CdP₄ (P2₁/c) (uniaxially strained by +0.75% along [001]) was studied in DFT (PBEsol), where its calculated smallest direct gap equals 0.401 eV. Measurements on unstrained CdP4 (P21/c) find a band gap of 0.91 eV. Within B3LYP, ordered In₀.₂₅Ga₀.₅Sc₀.₂₅N (P-42m) is found to have a calculated smallest direct gap of 3.466 eV. Within HSE06@PBE, SnNa₂Se₃ (P-1) is found to have a calculated smallest direct gap of 1.971 eV. CdCaAsI (Pmm2) (uniaxial [001] strain of +3%, laterally clamped) was studied in DFT (PBE), where its calculated smallest direct gap equals 1.399 eV. Rh₂ZnO₄ (Fd-3m) (at the lattice parameters of MnRh₂O₄) was studied in DFT (PBEsol), where its calculated smallest direct gap equals 0.821 eV. In experiments on unstrained Rh2ZnO4 (normal spinel, Fd-3m), the band gap is 2.1 eV (approximate; ligand-field gap). Within DFT (PBE), a sheet of MoSeTe is found to have a calculated smallest direct gap of 1.269 eV. Within AM05, ordered Si₀.₃₇₅Ge₀.₆₂₅ (Pm) ((010) biaxial strain, ε = -1%) is found to have a calculated smallest direct gap of 0.331 eV. ordered Mg₀.₅Zn₀.₅O (R-3m) ((0001) biaxial strain, ε = -1.5%) was studied in vdW-DF-cx, where its calculated smallest direct gap equals 3.077 eV. As measured, Mg0.5Zn0.5O (alloy, P63mc) has a band gap of 4.5 eV (film).